- L21 AlFeCo2: r2SCAN electronic density of states near the Fermi level (within about 0.4 eV) 0.364 states/eV per atom, spin polarization P close to the Fermi level -0.09 %, largest atomic spin magnetic moment 2.899 μ_B; vs expt.: CoFe0.5Al0.5 (Pm-3m): ordered moment = 2.68 μB (film, 10 nm, for Fe, 300 K, XMCD sum rules)
- Al2InNiRh2Hf3 [Cm], neutral hafnium vacancy defect (v_Hf) (site 2 of 2), 27-site supercell: PBEsol electronic density of states near the Fermi level (within about 0.4 eV) 0.587 states/eV per atom
- ZrY2P3(100) slab [I4/mmm], t_film = 9.7 Å: HSEsol+SOC WF 3.65 eV
- Ti4CN3 [P2/c]: r²SCAN+D3(BJ) calculated energy gap 0.00 eV
- Al9Ni2Co4 [R3]: PET-OMat-S (machine-learned potential) Hill shear modulus 75.55 GPa, Young's modulus (Voigt–Reuss–Hill average) 190.8 GPa, ω_max(Γ) of the simulation cell 392.9 cm^-1, mixing energy relative to Co2Al3 and Ni2Al3 in the P-3m1 structure -4.123 meV per atom, Poisson's ratio νH in the Hill approximation 0.263, longitudinal wave velocity of the polycrystalline aggregate 6.986 km/s
- VNbTa4N6 [P-6], neutral vanadium-on-tantalum antisite defect (site 3 of 3), pure-element reservoirs, 36-atom supercell: PBEsol ΔEf 0.75 eV
- Sc5SbTe4 [I4/m]: r²SCAN+SOC electronic density of states near the Fermi level (within about 0.4 eV) 0.699 states/eV per atom
- LuLa3O6 [Cm]: r2SCAN CBM effective mass 1.57 m_e
- Al2AgMn [P4/mmm]: PET-OMat-S (machine-learned potential) (remark: without LO-TO splitting) highest-frequency Γ mode without LO–TO splitting 305 cm^-1
- Ag3W5(010) slab [Immm], t_film = 11.3 Å: HSE06 (remark: doubtful: it includes the strain energy of another functional's geometry) surface energy 2.20 J/m2
- PtCs2F4BrCl [I4mm]: r2SCAN CBM effective mass 0.61 m_e
- CoFe2 [P-3m1]: MEAM (force field) volume 11.6 Å^3/atom